Simulation summary

| formula | symmetry | system | experimental value | functional | result |
|---|---|---|---|---|---|
| orthorhombic La2(CN2)NCl | Cmmm | - | volume = 18.23 Å³/atom (293 K, diffraction) | r2SCAN+rVV10 | mean atomic volume 18 Å³/atom |
| double perovskite strontium copper tungstate | - | - | - | r2SCAN+U | Λ_50 (r2SCAN+U phonon BTE, 300 K) 8.4 nm; four-phonon scattering fraction for heat-carrying modes at 300 K from the Boltzmann transport equation with r2SCAN+U 13.0 % |
| hexagonal La2O2S | P-3m1 | - | thermal conductivity = 0.05 W/(cm K) (hexagonal, single crystal) | HSE06 | lattice thermal conductivity along the a axis at 300 K from the Boltzmann transport equation with HSE06 11.27 W/m·K; BTE-calculated LTC along the b axis at 300 K using HSE06 11.27 W/m·K; lattice thermal conductivity along the c axis at 300 K (BTE, HSE06) 7.94 W/m·K; cutoff MFP giving half of the total lattice thermal conductivity at 300 K by the BTE with the HSE06 hybrid functional 67.4 nm; isotopically pure mean κ_L at 300 K (HSE06, BTE) 10.18 W/m·K; Γ_4ph/Γ_total of heat-carrying phonons (HSE06, 300 K) 4 % |
| cubic NiCd | Fd-3m | - | - | r2SCAN | shear modulus G 42 GPa; E 110 GPa |
| tetragonal BeCdGe2As4 | I-4 | - | - | HSE06 with spin-orbit coupling where it matters, over all directions | average electron effective mass 0.23 m0 |
| orthorhombic Sc3VC4 | Immm | - | - | r2SCAN | maximum magnetic moment on an individual atom 1.00 μB; μ_0M 0.00 T; absolute DOS spin polarization at E_F 0.00 %; E(lowest non-FM order) − E(FM) -52 meV per magnetic atom |
| α-GeSe | Pnma | - | - | r2SCAN+rVV10 | shear modulus G 20 GPa; E 49 GPa |
| monoclinic Cu2HgSiSe2S2 | C2 | - | - | r2SCAN | D_calc 5.77 g/cm^3; energy above the convex hull of competing phases 21 meV atom⁻¹; cohesive energy E_c 3.41 eV atom⁻¹ |
| Nb5SiB2 | I4/mcm | (211) surface | - | r2SCAN | surface energy γ 2.9 J m-2 |
| tetragonal AgCuCdSiS4 | I-4 | - | - | Boltzmann equation in r2SCAN | wave-like tunneling fraction of the lattice thermal conductivity at 300 K calculated with r2SCAN 7.70 %; max/min LTC anisotropy at 300 K (DFT-r2SCAN + BTE) 1.39; worst-direction phonon thermal conductivity k_ph at 300 K (Boltzmann transport, r2SCAN) 1.28 W/m·K; mode-averaged phonon linewidth normalized by frequency at 300 K with the r2SCAN meta-GGA 4.1 %; isotropic average of the lattice thermal conductivity tensor at 300 K (Boltzmann transport, r2SCAN meta-GGA) 1.62 W/m·K |
| hexagonal NbN (niobium(III) nitride) | P-62m | - | NbN (hexagonal epsilon-NbN, P63/mmc): bulk modulus = 373.3 GPa (ceramic, 300 K, ultrasonic interferometry) | r2SCAN | K_0 300 GPa |
| filled skutterudite KCo4Sb12 | - | - | - | r2SCAN | D_calc 7.52 g/cm^3; energy above the convex hull of competing phases 14 meV atom⁻¹; cohesive energy E_c 3.12 eV atom⁻¹; N(E_F) 0.20 per eV per atom |